HfMoN2 [Pnnm, no. 58] / PBEsol / formation energy per atom: -1.1 eV/atom
As3F4O4Sb [P1, no. 1] / rev-vdW-DF2 (remark: doubtful: it includes the strain energy of another functional's geometry) / formation energy per atom: -1.7 eV/atom
CSe2 [Pa-3] / r2SCAN+D3(BJ) / formation energy per atom: 0.7 eV/atom
TaV2 [Cmcm, no. 63] / PET-OMAD-S (machine-learned potential) / volume: 15 Å³ per atom; vs observed: TaV2 (Fd-3m): volume 15.29 Å³/atom (diffraction)
pyrite-type N2Si, ε_biax = +2.4% in the (001) plane, all other strains zero / r2SCAN (remark: without LO-TO splitting) / highest phonon wavenumber at q = 0 (without LO–TO splitting): 974 cm^-1
TaNi6Sn [P4/mmm], +2% biaxial strain in the (110) plane / r2SCAN (remark: without LO-TO splitting) / highest phonon wavenumber at q = 0 (without LO–TO splitting): 252 cm^-1
ZnInAl3 [Cm] / PBEsol / volume: 19 Å³ per atom
1T-vanadium ditelluride [P-3m1, no. 164], -3% biaxial strain parallel to (0001) / r2SCAN+D3(BJ) / total magnetic moment per atom: 0.5 μ_B/atom
InLaYZn [F-43m, no. 216] / PBEsol / formation energy per atom: -0.4 eV/atom
RuV5 [Cmmm, no. 65], ε_biax = +1.5% in the (100) plane, all other strains zero / HISS+SOC / computed bandgap energy: 0.0 eV
Hf2NSn [R-3m, no. 166], same cell size and shape as Ti2SnN / WC / average DOS within approximately ±0.2 eV of the Fermi level: 0.405 states/eV per atom / average Fermi velocity: 6.565 10⁵ m/s
lanthanum oxyselenide [P-3m1, no. 164], at 1 gigapascals / PBEsol / lowest optical-branch frequency at the BZ center (negative for an imaginary mode): 106.0 cm^-1 / mean κ_lat (T = 300 K): 11.83 W/m·K / lattice thermal conductivity κ⊥ (normal to c) at 300 K: 12.51 W/m·K / c-axis component of the lattice thermal conductivity tensor at 300 K: 10.47 W/m·K / orientation-averaged phonon thermal conductivity at 300 K for isotopically pure material: 12.09 W/m·K
ZrMoNbN3 [P3m1] / PBEsol / average DOS within approximately ±0.2 eV of the Fermi level: 0.500 states/eV per atom / GH: 118.5 GPa / Hill-averaged Young's modulus: 316.1 GPa / elastic tensor component C11: 470.7 GPa / elastic tensor component C12: 217.9 GPa / elastic tensor component C13: 261.5 GPa
Al2InNi3 [P4/mmm, no. 123] / r2SCAN+rVV10 / volume: 13 Å³ per atom
As2Ga3Sb [Cm, no. 8] / CHGNet 0.3.0 (machine-learned potential) / lowest optical-branch frequency at the BZ center (negative for an imaginary mode): 27.04 cm^-1
Pd7Ga [Fm-3m], on the lattice of Pd7Sn / SOGGA / average DOS within approximately ±0.2 eV of the Fermi level: 1.404 states/eV per atom
ordered MgSe0.5S0.5 [P-4m2, no. 115], 3/3 superlattice / PET-OMat-S (machine-learned potential) / mean κ_lat (T = 300 K): 11.73 W/m·K / lattice thermal conductivity κ⊥ (normal to c) at 300 K: 13.74 W/m·K / c-axis component of the lattice thermal conductivity tensor at 300 K: 7.701 W/m·K / orientation-averaged phonon thermal conductivity at 300 K for isotopically pure material: 12.33 W/m·K
B2 RhAl [Pm-3m], -1% biaxial strain in the (110) plane / HSE03 / lowest optical-branch frequency at the BZ center (negative for an imaginary mode): 278.5 cm^-1
ordered In0.5Ga0.5Sb [P3m1, no. 156] / r2SCAN (remark: doubtful) / c-axis component of the lattice thermal conductivity tensor at 300 K: 8.639 W/m·K; vs observed: In0.5Ga0.5Sb (alloy, F-43m): thermal conductivity 0.053 W/(cm K) (polycrystal, 300 K)
β-AuTi3 [Pm-3n, no. 223] / LDA / formation energy per atom: -0.4 eV/atom
Cd2MgS6Zn3 [Cm, no. 8] / r2SCAN / volume: 22 Å³ per atom
MoPd3 [Pmmn, no. 59] / PBEsol / average DOS within approximately ±0.2 eV of the Fermi level: 0.740 states/eV per atom / GH: 89.73 GPa / Hill-averaged Young's modulus: 239.6 GPa / ν_VRH: 0.335 / longitudinal wave speed cL in a polycrystal: 5.523 km s⁻¹ / speed of sound (shear waves, polycrystal): 2.750 km s⁻¹
lead(IV) sulfide [Pnnm, no. 58] / PBEsol / lowest optical-branch frequency at the BZ center (negative for an imaginary mode): -48.09 cm^-1
ordered In0.5Al0.25Ga0.25P0.75As0.25 [Cm, no. 8], -1% biaxial strain parallel to (010) / PBEsol (remark: without LO-TO splitting) / highest phonon wavenumber at q = 0 (without LO–TO splitting): 405 cm^-1